[GGA-PBEsol] Ba2CaSi6 (No. 148): aggregate compressional wave velocity VP = 5.375 km/s, speed of sound (shear waves, polycrystal) = 3.153 km/s, θD from elastic constants = 363.4 K
[GGA-PBEsol] BaLaPd2Sb2 (No. 164): DOS near EF (about ±0.2 eV) = 0.431 states/eV per atom, isotropic shear modulus μ (Hill approximation) = 25.29 GPa, E_Hill = 67.75 GPa, C11 = 128.0 GPa, C12 = 91.43 GPa, C13 = 37.97 GPa
[GGA-PBEsol] AgBC4P4 (No. 215): electron effective mass = 1.78 m₀
[HSE] GaY2ScN4 (No. 8) (remark: without LO-TO splitting): highest Γ-point phonon frequency = 627 cm-1
[GGA-PBEsol] Rb2AgIrCl6 (P-3m1): θD from elastic constants = 120.6 K
[GGA-PBEsol] Ca3La2 (No. 12): mean atomic volume = 37.9 Å³ per atom
[r2SCAN+D3(BJ)-ATM] Ga3GeCN3 (No. 6), in the unit cell of Ga3SiCN3: computed Eg = 2.79 eV
[mBJ] BiNbO4 (No. 36): electron effective mass = 1.08 m₀
[GGA-PBEsol] BaCa3Te4 (Cmmm): speed of sound (shear waves, polycrystal) = 2.183 km/s, θD from elastic constants = 223.2 K
[r²SCAN] Ba3SrBi2In2S10 (No. 8): low-frequency dielectric constant = 30.6
[HSE] Ta4CuNi2 (No. 65): DOS near EF (about ±0.4 eV) = 0.682 states/eV per atom, isotropic shear modulus μ (Hill approximation) = 110.0 GPa, E_Hill = 281.4 GPa, frequency of the highest optical mode at Γ in the computed cell = 315.0 cm-1, enthalpy of mixing ΔH_mix from the P6/mmm end members Ta4Cu3 and Ta4Ni3 = 22.07 meV/atom, Poisson's ratio (Hill) = 0.280
[GGA-PBEsol] HfTiGe2O8 (No. 65): E_form = -2.49 eV/atom
[HSE] LaPtAs (No. 109), (110) plane strained biaxially by +3%, remaining dimensions unchanged (remark: without LO-TO splitting): highest Γ-point phonon frequency = 203 cm-1
[PBEsol+U] La2ZnPtO6 (No. 148): directionally averaged hole effective mass (harmonic mean) = 1.879 m₀
[PET-OMat-S (machine-learned potential)] Ta3NbRh4 (I4/mmm): mean atomic volume = 15.9 Å³ per atom
[GGA-PBEsol] Pd5InGe (No. 123): E_form = -0.51 eV/atom
[GW (G₀W₀@HSE06)] YZnAsO (P4/nmm), on the lattice of YZnPO: computed Eg = 1.96 eV [observed: unstrained YZnAsO (P4/nmm): band gap = 1.9 eV (optical)]
[HSE12s] CaRhSn (No. 129): computed Eg = 0.00 eV
[DFT-LDA] ScCo3Al2 (No. 123): computed Eg = 0.00 eV
[r²SCAN] SrSnBr6 (No. 225): mean atomic volume = 44.9 Å³ per atom
[SevenNet-l3i5 (machine-learned potential)] NaLi2Sb (Fm-3m) (remark: without LO-TO splitting): highest Γ-point phonon frequency = 250 cm-1
[GGA-PBEsol] V2BC (No. 38): mean atomic volume = 8.4 Å³ per atom
[HSE12s] Pd3Zn (No. 139): mean atomic volume = 14.7 Å³ per atom
[vdW-DF-cx] LuInGa2N4 (No. 82): computed min. direct gap = 1.617 eV